First-principles data

r2SCAN+rVV10 run on CuV2O6 (P-1, triclinic), under uniaxial strain of -1% in the [001] direction finished: maximum spin magnetic moment on a single atom = 0.676 μ_B [lab value: CuV2O6 (P-1): ordered moment = 0.72 μB (for Cu, assuming one of two possible magnetic structures, extrapolated to 0 K, by neutron diffraction, on a powder)]